DFT results

Crystal, Symmetry, observed, Theory, E_form [eV/atom]
Li2HfO3, C2/c, "formation enthalpy = -1774 kJ/mol (monoclinic, 298 K)", DFT-r2SCAN, -3.01
Sc6FeAl2, Fm-3m, -, DFT-r2SCAN, -0.07
ThNbC2, R-3m, -, r2SCAN+rVV10, -0.45
ordered Ga0.75Al0.25Se, "P6_3mc, No. 186", -, r2SCAN+rVV10, -0.72
CdAs2, "Pna2_1, No. 33", CdAs2 (I4122): formation enthalpy = -23.4 kJ/mol (emf of a molten-salt cell), r2SCAN+rVV10, -0.11
Cu4Ba3As4, "C2/m, No. 12", -, DFT-r2SCAN, -0.72
Ni3CuO4, "Cmmm, No. 65", -, r2SCAN+U, -1.09
Ga3LaSrO7, "Cmm2, No. 35", -, DFT-r2SCAN, -2.68
shirokshinite (K0.5Na0.5MgSi2O5F), -, -, DFT-PBEsol, -2.89
TlHgLi2, "P4/mmm, No. 123", -, r2SCAN+rVV10, -0.31
Co3Y2Ge5, "Ibam, No. 72", -, DFT-r2SCAN, -0.53
defect chalcopyrite Al2CdS4, "I-4, No. 82", -, r2SCAN+rVV10, -1.15